Simulation summary

compound	symmetry	system	theory	remark	result	lab value
ordered Cs0.5Li0.5S	P3m1	-	DFT-LDA	doubtful: it includes the strain energy of another functional's geometry	energy of formation -0.92 eV/atom	-
rhombohedral AlBiO3	R3c	-	r2SCANh	-	calculated band gap 3.98 eV	-
InTaSe4	P-6m2	-	optB88-vdW	-	density of states within about 0.2 eV of the Fermi level 0.812 states/eV per atom	-
CdZnSi4O10	Amm2	-	DFT (PBEsol)	-	energy of formation -2.29 eV/atom	-
AgCuIn	P3m1	-	DFT (PBE)	-	density of states within about 0.2 eV of the Fermi level 0.250 states/eV per atom	-
FePdNi2	R3m	-1% axial strain in the [0001] direction	EAM (force field)	-	energy relative to the unstrained cell 0.826 meV/atom; uniaxial stress, positive in tension -2.168 GPa	-
ZnPbS2	P4mm	at 1 GPa	rev-vdW-DF2	doubtful	density of states within about 0.2 eV of the Fermi level 0.142 states/eV per atom	-
MgCd2ZnS4	I-4	-	PET-OMAD-S+D3(BJ) (machine-learned potential)	-	bulk modulus 67 GPa	-
CuPH4	Cmmm	at 4 GPa	DFT-LDA	-	volume 7.4 Å³/atom	-
vacancy-ordered double perovskite rubidium hexabromostannate	Fm-3m	under biaxial strain of +1.5% in the (110) plane	DFT (r2SCAN)	-	energy relative to the unstrained cell 1.085 meV/atom; mean in-plane stress, positive in tension 0.366 GPa	-
Ba2MnMoO6	Fm-3m	-	rSCAN	-	largest spin moment on one atom 3.930 μB	ordered moment 4.04 μB (cubic rock-salt-ordered double perovskite, powder, for Mn, neutron diffraction)
Co3Pt2Ni3	P-4m2	under biaxial strain of +2% in the (001) plane	CHGNet 0.3.0 (machine-learned potential)	-	energy relative to the unstrained cell 3.011 meV/atom; mean in-plane stress, positive in tension 1.896 GPa	-
Ge5SiN8	F-43m	-3% biaxial strain in the (001) plane	HSE06@PBE	-	calculated band gap 2.95 eV	-
rhombohedral NaAsF6	R-3	-	BLYP	-	calculated smallest direct gap 5.342 eV	-
Sb2Se3 (antimony selenide)	Pnma	under biaxial strain of +1% in the (100) plane	PBE+D3(BJ)	-	calculated smallest direct gap 0.833 eV	unstrained Sb2Se3 (Pnma): smallest direct gap 1.22 eV
YV3O6	R3	-	r2SCAN+D3(BJ)	-	net moment 0.60 μB/atom	-